Compound & Symmetry & System & lab value & Functional & Remark & Result \\
\hline
PtLi3 & Pmmm & - & - & TPSS & - & density of states within about 0.2 eV of the Fermi level 0.321 states/eV per atom; mean Fermi velocity 6.627 10⁵ m/s \\
cubic ReO3 & Pm-3m & - & resistivity 9.2 μΩ cm (295 K) & r²SCAN & - & resistivity at 300 K 6 μΩ cm \\
TiTa₂W₃ & P2/m & - & - & HSE06 & - & calculated band gap 0.0 eV \\
Sn4SiGe5 & Cm & - & - & BEEF-vdW & - & volume 29 Å³/atom \\
NbZrCN & R3m & - & - & r²SCAN & - & lattice constant a 3.210 Å; lattice constant c 15.79 Å; density 7.433 g/cm³; mean distance to the nearest neighbour 2.249 Å \\
ordered ScCuGe₀.₅Sn₀.₅ & P3m1 & - & - & PET-OMAD-S (machine-learned potential) & without LO-TO splitting & highest zone-center phonon 266 cm-1 \\
wurtzite zinc telluride & P6₃mc & [11-20]–[0001] shear strain: +2.4% & - & PBEsol & - & energy relative to the unstrained cell 0.979 meV/atom; shear stress 0.463 GPa \\
CO2 & C2 & - & CO2 (Pa-3): volume 14.82 Å³/atom (150 K, diffraction) & PET-OMat-S (machine-learned potential) & - & volume 9 Å³/atom \\